DFT results

Calculations on AuNb8 (I4/mmm) with r2SCAN yield a volume of 17.9 Å³/atom.

With PET-OMat-S (machine-learned potential), we obtain for chalcopyrite cadmium germanium phosphide (I-42d) (-1% strain applied along the [001] axis) a volume of 23.0 Å³/atom. Experiment gives unstrained CdGeP2 (I-42d) a volume of 22.15 Å³/atom (diffraction).

Calculations on Zn2HgS3 (C2) with r2SCAN yield a volume of 19.8 Å³/atom.

With PBEsol, we obtain for Sc2AsS (P63/mmc) a volume of 18.7 Å³/atom.

With r2SCAN, we obtain for ordered YHf0.75Zr0.25Sb (C2/m) a volume of 25.1 Å³/atom.

With HSE06, we obtain for PdPtFeTa (I-4m2) a volume of 14.9 Å³/atom.

Calculations on Au4AgMg2 (I4/mmm) with r2SCAN yield a volume of 18.8 Å³/atom.

With GFN1-xTB (tight binding), we obtain for Ir7Ti (Fm-3m) (+1% isotropic strain within the (001) plane) a volume of 15.1 Å³/atom.

Calculations on SnSi5 (I-4m2) (+1.5% strain applied along the [001] axis) with WC yield a volume of 22.6 Å³/atom.

With PBEsol, we obtain for stannite copper cadmium tin selenide (+1.5% strain applied along the [001] axis) a volume of 24.1 Å³/atom. When unstrained Cu2CdSnSe4 (I-42m) is measured, the volume is 24.26 Å³/atom (diffraction).

Calculations on FeMn2Si (Pmmm) with PBEsol (remark: doubtful) yield a volume of 10.6 Å³/atom.

With r²SCAN+D3(BJ)-ATM, we obtain for CaCu2SiSe4 (I-42m) a volume of 22.7 Å³/atom.